Calculations on Mg2PtF2 in P-3m1 with DFT-r2SCAN yield a density of 6.88 g/cm³, an energy above competing phases of 326 meV/atom, a cohesive energy of 4.51 eV/atom and a states at Fermi level of 0.17 per eV per atom. With DFT-r2SCAN, we obtain for the (0001) surface of Rh7B3 in P63mc a surface energy of 2.12 J/m². Calculations on ScHfF7 in P42nm with DFT-r2SCAN yield a density of 4.78 g/cm³, an energy above competing phases of 21 meV/atom and a cohesive energy of 5.97 eV/atom. With r2SCAN+rVV10, we obtain for the (100) surface plane of ZrTeSe in C2/m a surface energy of 0.25 J/m². Calculations on ThZnAsN in Cmc21 with HSE06+D3 yield a calculated band gap of 1.54 eV. Calculations on MgAl2S4 in R3m with DFT-r2SCAN yield a calculated least direct gap of 2.49 eV. In experiments on MgAl2S4 (Pnma), the band gap is 4.14 eV (single crystal, 300 K, optical energy gap). Calculations on Ti5Te2S2 in C2/m with r2SCAN+rVV10 yield a density of 5.51 g/cm³, an energy above competing phases of 36 meV/atom, a cohesive energy of 5.10 eV/atom and a states at Fermi level of 0.44 per eV per atom. Calculations on Ra2LaTaO6 in C2/m with DFT-r2SCAN yield a density of 8.60 g/cm³, an energy above competing phases of -46 meV/atom and a cohesive energy of 6.51 eV/atom. With DD-r2SCANH with spin-orbit coupling, we obtain for SrBe2N2 in I4/mcm an excess of the least direct gap over the band gap by DD-r2SCANH of 0.12 eV. With DFT-r2SCAN, we obtain for V4B8H in Fmm2 (spin-unpolarized) a volume of 7.3 Å³ per atom. Calculations on Zr2Ir2In in P4/mbm with DFT-r2SCAN yield an energy of formation of -0.81 eV per atom. With DFT-r2SCAN, we obtain for Fe6SiP2 in P-62m a density of 6.88 g/cm³, an energy above competing phases of 56 meV/atom, a cohesive energy of 4.62 eV/atom and a states at Fermi level of 0.64 per eV per atom.